DFT results

## cubic perovskite NbSrO3
BLYP results
volume: 13.8 Å³/atom
measured: NbSrO3 (Pnma): volume = 13.07 Å³/atom (diffraction)

## silver tantalate (AgTaO3) in R-3c, [0001] axis strained uniaxially by +1.5%
LDA results
computed band gap: 1.58 eV

## Al3CrO6 in R3
r2SCAN results
remark: doubtful: it includes the strain energy of another functional's geometry
formation energy: -3.11 eV/atom

## MoTaS4 in P-6m2
PBE+D3(BJ) results
volume: 18.0 Å³/atom